alpha-molybdenum disilicide, arsenic-on-silicon substitution, 1-in-18 replacement; DFT-PBE; energy of substitution: 1.08 eV
NiAs-type scandium monotelluride(101̄0) surface, d_slab = 3.5 Å; DFT-PBEsol; workfunction: 3.77 eV
AuAg₉InSn (P4mm); AM05; density of electronic states g(E) within roughly 0.4 eV on either side of the Fermi level: 0.289 states/eV per atom
Fe8Co4Ni3Pd (Pmm2); PET-OMat-S (machine-learned potential); compression modulus: 149 GPa
stishovite (silica), (100) face, d_slab = 4.2 Å; HSE06@PBE; calculated bandgap: 6.51 eV [measured: bulk SiO2 (P42/mnm): optical gap 8.75 eV (single crystal, 290 K, optical absorption threshold)]
PbSiC₂ (R3m), neutral silicon on the lead site, biaxially strained by -1% in the (0001) plane (ordered-cell indices), supercell of 28 atoms; DFT-PBE; average displacement of first-nearest-neighbor atoms away from the defect site: -0.280 angstrom; largest displacement of a host atom: 0.320 angstrom
HfTiS₄ (P2/m), 2D form, 1L; HSEsol; calculated direct band gap: 1.090 eV
Al6As2PSb3 (Cm); PET-OMat-S (machine-learned potential); polycrystalline P-wave velocity: 5.177 km/s; transverse sound velocity v_t of the polycrystalline aggregate: 2.930 km/s; Debye temperature (elastic): 326.3 K
Ba2TiSnO6 (Fm-3m), Ga substituting for Sn, 1 in 4; DFT-PBE; energy of substitution: 1.34 eV
Sr₂MgH₆ (P3̄m1), neutral strontium vacancy defect, 27-atom supercell; DFT-PBEsol; average displacement of first-nearest-neighbor atoms away from the defect site: 0.213 angstrom; largest displacement of a host atom: 0.318 angstrom
BiSbSe₃ (R3m), 2D form, 2-layer-thick film; r2SCAN+D3(BJ) (remark: doubtful); electron affinity: 4.89 eV
WMoSe₂Te₂ (Pm), iodine-on-selenium substitution (site 1 of 4), 25% I doping; r2SCAN+rVV10 (remark: doubtful: the average over energy may be far from the value at the Fermi level itself, and can even change the other way); density of electronic states g(E) within roughly 0.4 eV on either side of the Fermi level: 0.267 states/eV per atom